First-principles data

At the r²SCAN level, HgGeO3 in R-3c, rhombohedral shows a strong-absorption onset (α = 10 μm⁻¹) of 3.054 eV, an optical reflectivity at a wavelength of 589 nm of 18.82 %, a 589 nm refractive index of 2.512, an extinction coefficient at 589 nm of 0.207, a 193 nm refractive index of 1.964 and an extinction coefficient at 193 nm of 0.940. At the PET-MAD-S 1.6 (machine-learned potential) level, the (311) face of L12 Pt3Sn (slab thickness = 6.0 Å) shows an E_surf of 1.62 J m⁻². According to HSE, neutral antisite molybdenum on the sulfur sublattice (next to 2 Mo and 1 W) in a sheet of zirconium tungsten molybdenum sulfide ZrWMoS6 (27 atoms/cell) (remark: doubtful: the result may have an error that comes from the set-up or the analysis) has a calculated largest gap near EF of 0.294 eV. At the HSE level, an arsenic dopant on a tin site in Nb6IrSn intermetallic in Pm-3, cubic (1 of 4 replaced) shows a DOS within ~0.4 eV of EF of 0.771 states/eV per atom. At the rev-vdW-DF2 level, a bismuth dopant on a tin site (next to 3 Ge and 1 Sn) in Sn5SiGe6 in P1, triclinic (1 of 10 replaced) shows a DOS within ~0.4 eV of EF of 0.175 states/eV per atom. At the r²SCAN+D3(BJ) level, ordered Cd0.6Hg0.4Se0.2Te0.8 in Imm2, orthorhombic shows a mh* (harmonic average over directions) of 0.114 m_e. At the PET-OMat-S (machine-learned potential) level, Sc4ZrRh intermetallic in C2/m, monoclinic shows a GH of 33.86 GPa, an isotropic Young's modulus in the Voigt–Reuss–Hill (VRH) scheme of 87.41 GPa, a polycrystalline Poisson's ratio ν (Hill average) of 0.291, a longitudinal wave velocity of the polycrystalline aggregate of 4.905 km s⁻¹, a polycrystalline transverse sound velocity of 2.664 km s⁻¹ and a θD^el of 317.3 K. At the GGA-PBEsol level, neutral antisite iron on the gallium sublattice in Mn3Fe3Ga2 intermetallic in Pmmm, orthorhombic (32 atoms/cell) (remark: doubtful) shows a mean outward displacement of first-shell atoms from the defect site of -0.033 angstrom and a largest host-atom relaxation distance of 0.040 angstrom. At the HSE level, the (100) surface of Ca2MgO3 in Immm (9.7 Å film) shows a conduction band minimum below the vacuum level of 1.38 eV. According to HSE, a (010) slab of barium strontium iron oxide BaSr2FeO5 (about 12 Å thick, orientation given in the ordered crystal's axes, with selenium in place of the outermost oxygen) has a maximum site-projected spin moment of 4.045 μ_B. At the GGA-PBEsol level, a two-dimensional structure of titanium fluoride TiF shows an E_vac − EF of 4.12 eV. At the GGA-PBEsol level, Ti3MoRh2 intermetallic in P-3m1, trigonal shows a heat of formation of -0.66 eV per atom. According to BEEF-vdW, a neutral gallium monovacancy in gallium aluminum arsenide GaAl2As3 in Cmc2_1, orthorhombic (supercell size: 72 atoms, reference: pure elements) (remark: doubtful: it includes the strain energy of another functional's geometry) has a defect formation energy of 3.35 eV. At the r²SCAN level, a neutral barium monovacancy (9-fold site) in barium titanium oxide Ba3Ti2O6 in I4/mmm, tetragonal (44 atoms/cell) shows a DOS within ~0.4 eV of EF of 0.331 states/eV per atom. According to GGA-PBEsol, Hf5Ru4Zn intermetallic in P4/mmm, tetragonal has an atomic volume of 16.7 Å³/atom. According to GGA-PBEsol, a neutral Ag vacancy in Rb5AgSb2 in R-3m (32-atom cell, from the pure elements) has a defect formation energy of 1.12 eV. According to HSE, Mg3RhAg2 in P-3m1 (remark: doubtful: it includes the strain energy of another functional's geometry) has a heat of formation of -0.36 eV per atom. At the HSE level, the (10-10) face of Sc2SbSe in R-3m, rhombohedral (slab thickness = 10.2 Å) shows a DOS within ~0.2 eV of EF of 0.460 states/eV per atom. According to r²SCAN+D3(BJ), an aluminum dopant on a platinum site in titanium platinum sulfide TiPtS4 in P-3m1, trigonal (1 of 6 replaced) has an energy of substitution of -1.45 eV. According to r²SCAN, the zirconium palladium antimonide ZrPdSb in Pnma, orthorhombic has an atomic volume of 19.7 Å³/atom. Experiment gives ZrPdSb (Pnma) a volume of 19.17 Å³/atom (diffraction). At the r²SCAN level, ordered Cd0.2Hg0.6Zn0.2Se in Imm2, orthorhombic (remark: doubtful: the gap is so narrow that the bands may be crossed or inverted) shows a calculated E_gap of 0.03 eV. According to PET-MAD-S 1.6 (machine-learned potential), V3WRh8 intermetallic in C2/m, monoclinic has a heat of formation of -0.29 eV per atom. At the GGA-PBEsol level, the (11-20) face of magnesium lead fluoride MgPbF6 in R-3, rhombohedral (slab thickness = 10.6 Å) shows a conduction band minimum below the vacuum level of 6.75 eV. According to HSE, a sheet of YGaI4 in C2/m (3 layers) (remark: doubtful: the result may have an error that comes from the set-up or the analysis) has an effective mass of electrons of 0.64 m_e. According to r²SCAN, the (010) face of Bi2Te2Se in P2_1/m, monoclinic (slab thickness = 4.3 Å) has a conduction band minimum below the vacuum level of 4.63 eV. According to HSE, a (100) slab of titanium tungsten boride Ti2WB2 (about 9 Å thick, orientation given in the ordered crystal's axes, with zirconium in place of the outermost titanium) has a DOS within ~0.2 eV of EF of 0.426 states/eV per atom. According to r²SCAN, Cs2Sr4BiSbO10 in C2/m has an effective mass of electrons of 0.65 m_e. At the SevenNet-l3i5 (machine-learned potential) level, the (110) face of nickel silver silicide Ni2AgSi in P4/mmm, tetragonal (slab thickness = 3.9 Å) shows an E_surf of 1.20 J m⁻². According to CHGNet 0.3.0 (machine-learned potential), the (110) face of L21 NbCo2Ga (slab thickness = 4.2 Å) has an E_surf of 1.09 J m⁻². According to HSE, the (11-20) surface of MnHgSe2 in R-3m (6.7 Å film) (remark: doubtful: it includes the strain energy of another functional's geometry) has an E_surf of 0.33 J m⁻². At the HSEsol level, a neutral C interstitial in Ti2NbCN2 in I4/mmm (30-atom cell) shows a DOS within ~0.4 eV of EF of 0.269 states/eV per atom. At the GGA-PBEsol level, Ba2ZnSn intermetallic in P2_1/m, monoclinic shows a heat of formation of -0.45 eV per atom.